First-principles data

hexagonal WC (-4.5% biaxial strain parallel to (0001)) was studied in DFT-PBEsol, where its V/N equals 9.6 Å³/atom. As measured, unstrained WC (P-6m2) has a volume of 10.38 Å³/atom (diffraction). Within PET-OMAD-S (machine-learned potential), Y2InN3 [P-3m1, No. 164] (+2% strain along [0001], no Poisson relaxation) is found to have an elastic strain energy of 4.931 meV per atom and a σ (uniaxial, tension positive) of 5.772 GPa. YV8Sb5 [Pmmn, No. 59] was studied in DFT-PBE, where its net magnetization equals 0.00 μB/atom. Within DFT (LDA), LiAg7 [Fm-3m, No. 225] is found to have a crystallographic density Dx of 10.05 g/cm3, a mean nearest-neighbour distance of 2.813 Å, a lattice parameter along the a axis of 7.956 Å and an avg. NN distance at the Ag site (12 neighbors) of 2.813 Å.